DFT results

Calculations on ordered Ge0.2Si0.8C in #156 (cell parameters taken from SnSi4C5) with HSE06 yield a computed band gap E_g of 2.4 eV.
Calculations on CsKCd2SPo2 in Cm with mBJ yield a computed band gap E_g of 2.0 eV.
Experimentally, MnO (Fm-3m) has a band gap of 3.6 eV. Calculations on MnO (manganese oxide) in #131 with PBEsol (remark: not the ground state) yield a computed band gap E_g of 0.0 eV.
With HSEsol, we obtain for PtIr intermetallic in #59 a computed band gap E_g of 0.0 eV.
In the lab, SiSe2 (phase not stated) at ambient pressure shows a band gap of 2.4 eV. Calculations on SiSe2 in #122 (under 6 GPa) with r2SCAN yield a computed band gap E_g of 2.1 eV.
Calculations on Sn7C in P-43m (+3% shear strain between [001] and [110]) with HSE06 yield a computed band gap E_g of 0.0 eV.
In the lab, MoP (P-6m2) shows a band gap of 0 eV (a metal, no gap). With HISS, we obtain for MoP (molybdenum phosphide) in #63 a computed band gap E_g of 0.0 eV.
Calculations on WRu2In intermetallic in #123 with PBEsol yield a computed band gap E_g of 0.0 eV.